Calculated properties

crystal  symmetry  case  theory  V/N [Å³/atom]  experiment
VMoSe5  I4mm  -  DFT-PBEsol  35  -
Cu2OS  P-6m2  at 10 GPa  PET-OMat-S (machine-learned potential)  11  -
CdMg3O4  Pm-3m, No. 221  ε_biax = +2% in the (001) plane  PET-OMat-S (machine-learned potential)  11  -
LiMnO8Tm4  Cmmm, No. 65  -  PBE+U  11  -
GeNi3Pt3Si2  I-4m2, No. 119  ε_biax = -0.75% in the (001) plane  PET-OMat-S (machine-learned potential)  15  -
Y4Al4Ge3Si  Amm2  +3% biaxial strain in the (001) plane  DFT (LDA)  20  -
hexagonal diamond Si  P63/mmc  -  DFT (LDA)  20  Si (Fd-3m): volume 20.02 Å³/atom (298 K, diffraction)
N6Ti3VW2  Amm2, No. 38  at 4 GPa  PET-OMat-S (machine-learned potential)  10  -
O8Ti3Zr  Immm, No. 71  ε_biax = +1% in the (001) plane  DFT-PBEsol  11  -
PrRu3C2  P6/mmm  -  DFT-PBE  13  -
zinc blende InSb  F-43m, No. 216  +2% uniaxial strain parallel to [110]  WC  35  unstrained InSb (F-43m): volume 34.12 Å³/atom (diffraction)
epsilon-FeSi-type NiSi  -  -  PET-OMat-S (machine-learned potential)  11  NiSi (Pnma): volume 12.09 Å³/atom (diffraction)